Calculations on ε-indium monoselenide (+1% uniaxial strain along [11-20]) with rVV10 yield an average volume per atom of 30.8 Å³ per atom.
Calculations on dysprosium vanadate (DyVO4) (space group I41/amd) with r²SCAN yield an average volume per atom of 13.4 Å³ per atom. As measured, it has a volume of 13.42 Å³/atom (diffraction).
Calculations on SnGe3Se4 (space group Pm) with evGW0@PBEsol yield a computed minimum direct band gap of 1.320 eV.
With OFR2, we obtain for HfZn2Sb (space group I-4m2) an average volume per atom of 17.8 Å³ per atom.
With r²SCAN, we obtain for ditantalum boride (Ta2B) (space group R3m) (on the lattice of Zr2B) an avg. NN distance rNN of 2.513 angstrom and an average distance from the Ta site to its first coordination shell of 2.998 angstrom.
Calculations on Na4AgF4Br (space group Cm) with LDA yield a formation enthalpy of -2.23 eV/atom.
With PET-OMat-S (machine-learned potential), we obtain for CaRhGeSi2 (space group I4mm) a Hill-averaged shear modulus GH of 25.26 GPa, a polycrystalline Young's modulus (Hill) of 69.50 GPa, a stiffness matrix element C11 of 101.8 GPa, a stiffness matrix element C12 of 86.67 GPa, a stiffness matrix element C13 of 80.47 GPa and a stiffness matrix element C33 of 152.6 GPa.
With PET-MAD-S 1.6 (machine-learned potential), we obtain for ordered In0.5Al0.5N (space group R3m) (remark: without LO-TO splitting) a highest phonon wavenumber at q = 0 (without LO–TO splitting) of 792 cm^-1.